First-principles data

Crystal	Symmetry	Case	Method	Remark	Result	expt.
La2Cr2Fe15	R-3m, #166	-	PBE	-	lattice parameter along the a axis 8.471 Å; cell parameter along the c axis 12.56 Å	-
BaSrRu2O6	Amm2, #38	-	PBE	-	N(E) within ~0.2 eV of EF 0.590 states/eV per atom	-
ordered Ge2.5Si0.5N4	I-4, #82	-	MACE-MPA-0+D3(BJ) (machine-learned potential)	-	lowest ω_opt(Γ) (< 0 if imaginary) 149.9 cm-1	-
alpha-Si3N4	-	-1% strain applied along the [0001] axis	GFN1-xTB (tight binding)	-	mean atomic volume 11.4 Å3/atom	unstrained Si3N4 (P31c): volume 10.49 Å³/atom (diffraction)
In2BiSbS4	C2/m, #12	-	PBEsol	-	formation energy per atom -0.33 eV per atom	-
KLuS2	R-3m, #166	at 2 GPa	PBE	-	electron effective mass m* 0.51 m0	-
Ga4NPAs2	R3m	on the lattice of Al4NPAs2	LDA	-	N(E) within ~0.2 eV of EF 0.070 states/eV per atom	-
TlAlO2	Fd-3m	-	HSE06@PBE	-	calculated band gap 3.51 eV	-
ordered Sn0.25Si0.75O2	C2/m, #12	C2/m site ordering	SevenNet-0+D3(BJ) (machine-learned potential)	-	formation energy per atom -2.42 eV per atom	-
Y2PbTiO6	R32	-	r²SCAN	doubtful: it includes the strain energy of another functional's geometry	formation energy per atom -2.94 eV per atom	-
Pb2GaSbO6	P4/mmm, #123	-2% equibiaxial strain in (100)	PBE	-	cell parameter along the c axis 7.974 Å; crystal density 9.178 g/cm3; average nearest-neighbour interatomic distance 2.109 Å; minimum first-shell distance around Ga 1.961 Å; distance from gallium to the furthest atom in its first coordination sphere 2.030 Å; lattice strain perpendicular to the (100) planes 1.465 %	-
Ga2AlP3	P3m1	-	PBEsol+D3(BJ)	-	mean atomic volume 20.1 Å3/atom	-
fluorite-type CoSi2	Fm-3m	-0.5% biaxial strain in the (111) plane	r²SCAN	-	mean atomic volume 12.4 Å3/atom	unstrained CoSi2 (Fm-3m): volume 12.87 Å³/atom (diffraction)
Ga4C3	R-3m	-	SevenNet-0 (machine-learned potential)	-	mean atomic volume 12.9 Å3/atom	-
WHfTe4	-	sheet, in-plane εxx = εyy = +1.5%	PBE	-	vacuum work function 5.11 eV	-
Ti5MoIr6	Pm, #6	+1.5% equibiaxial strain in (010)	PBEsol	-	lattice parameter along the a axis 5.488 Å; unit cell dimension b 4.374 Å; cell parameter along the c axis 7.532 Å; crystal density 13.80 g/cm3; average nearest-neighbour interatomic distance 2.615 Å; minimum first-shell distance around Mo 2.619 Å	-
BiSbTe3	R3m, #160	-	PBE	doubtful: the gap is so narrow that the bands may be crossed or inverted	calculated band gap 0.09 eV	-
ordered Hf0.5Zr0.5Se2	P-4m2, #115	-	HSE06@PBE	-	calculated band gap 1.11 eV	-
cubic Ti2C	-	-	RPBE	-	N(E) within ~0.4 eV of EF 0.523 states/eV per atom	-
Sr2HfSnO6	P4/mmm, #123	-	r²SCAN	-	electron effective mass m* 0.33 m0	-
ordered Ta0.5Nb0.5Ru	P4/mmm, #123	-0.8% equibiaxial strain in (001)	rev-vdW-DF2	-	N(E) within ~0.2 eV of EF 0.853 states/eV per atom; mean Fermi speed 4.143 10⁵ m/s	-
La2AuCuSe4	Pma2, #28	ε_biax = -3.6% in the (001) plane, all other strains zero	PBEsol	-	average nearest-neighbour interatomic distance 2.575 Å; minimum first-shell distance around Se 2.391 Å; distance from selenium to the furthest atom in its first coordination sphere 2.920 Å	-
FeCoPd	P3m1, #156	+2% strain applied along the [0001] axis	EAM (force field)	-	energy difference ΔE with respect to the unstrained lattice 3.378 meV/atom; uniaxial stress (tension positive) 4.274 GPa	-
KNaMg2As2	P4mm, #99	+3% equibiaxial strain in (100)	HSE03	-	calculated band gap 1.26 eV	-